- SnSiGeO6 (P1, triclinic): PBE electron effective mass 0.50 m0
- HfSn3S8 (R-3m, rhombohedral), Sb-for-S substitution (Sb_{S}) (next to 3 Sn), 1/32 substitution: r2SCAN total magnetization of the cell 1 μB, largest on-site spin moment 0.232 μB
- α-Ti(0001) surface (P63/mmc, hexagonal), 11.5-Å-thick slab: PBEsol mean nearest-neighbor separation 2.745 Å, distance between the top and bottom atomic planes of the slab 8.954 Å, minimum nearest-neighbour distance 2.710 Å
- monoclinic HfO2(001) surface, 10.5-Å-thick slab: PBEsol ionisation energy 7.2 eV
- NiAuSn8 (C222, orthorhombic): LDA (remark: without LO-TO splitting) top zone-centre optical mode 177 1/cm
- Na5Li3HfO6 (R3, rhombohedral): HSE06 computed bandgap energy 4.7 eV
- TaVSn2S6TeSe (P3m1, trigonal): r2SCAN (remark: doubtful: it includes the strain energy of another functional's geometry) formation energy from the elements -0.7 eV atom⁻¹
- rock-salt CaSe (Fm-3m), neutral Ca vacancy, 32-atom cell, Se-rich: SevenNet-l3i5 (machine-learned potential) E_f 1.5 eV
- BaSrZrTiO6 (F-43m), neutral Zr-on-Ba antisite, 40-atom cell: r2SCAN total magnetization of the cell 2 μB, largest on-site spin moment 0.898 μB
- Bi3SbTe6, neutral antisite Bi on the Te sublattice (Bi_{Te}) (site 2 of 6) in a sheet, 20 atoms/cell: PBEsol thickness excluding van der Waals radii 7.604 Å, average outward relaxation of the first-neighbor shell around the defect -0.055 Å, maximum displacement of a host atom from its unrelaxed position 0.086 Å
- ordered Al0.25In0.5Ga0.25Te0.5Se0.5 (C2, monoclinic): AM05 (remark: doubtful: the cell and its end members may not have kept one structure) mixing enthalpy with respect to C2 In3GaTe2Se2 and C2 Al3GaTe2Se2 63.20 meV atom⁻¹
- Na2MgPb (P63/mmc): r2SCAN a-axis length 5.086 Å, cell length c 10.10 Å; vs observed: a = 5.11, c = 10.171 Å (293 K, diffraction)